First-principles data

1. hexagonal lanthanum oxysulphide: DFT (PBE) volume 20.1 Å³ per atom [expt.: volume 19.70 Å³/atom (diffraction)]
2. TiTaNbAl5 in P4/mmm: DFT (r2SCAN) volume 16.1 Å³ per atom
3. rhombohedral lithium nitrate (LiNO3) in R-3c: RPBE volume 10.9 Å³ per atom
4. trigonal ordered AlP0.5As0.5 in P3m1, (11-20) plane strained biaxially by +1.2%: DFT (PBEsol) volume 22.0 Å³ per atom
5. tetragonal SnGeSi4 in I-4m2: DFT (LDA) volume 21.9 Å³ per atom
6. 2H-aluminium nitride, P = 5 GPa: AM05 volume 10.3 Å³ per atom [expt.: AlN (P63mc) at ambient pressure: volume 10.43 Å³/atom (diffraction)]
7. body-centered cubic elemental sodium: PET-MAD-S 1.6 (machine-learned potential) volume 37.6 Å³ per atom [expt.: volume 37.71 Å³/atom (5 K, diffraction)]
8. CaMg2Sb2 in P-3m1, -1.5% biaxial strain in the (0001) plane: PET-OMat-S (machine-learned potential) volume 28.3 Å³ per atom [expt.: unstrained CaMg2Sb2 (P-3m1): volume 28.51 Å³/atom (diffraction)]
9. zinc-blende aluminium arsenide, P = 1 GPa: DFT (r2SCAN) volume 22.7 Å³ per atom [expt.: AlAs (F-43m) at ambient pressure: volume 22.67 Å³/atom (diffraction)]
10. trigonal lead beryllium phosphide (PbBe2P2) in P-3m1: DFT (r2SCAN) volume 17.1 Å³ per atom
11. hexagonal YLi5 intermetallic in P6/mmm: DFT (PBEsol) volume 21.5 Å³ per atom
12. B4 zinc monoxide, (0001) plane strained biaxially by -0.5%: PET-OMAD-S (machine-learned potential) volume 11.8 Å³ per atom [expt.: unstrained ZnO (P63mc): volume 11.90 Å³/atom (298 K, diffraction)]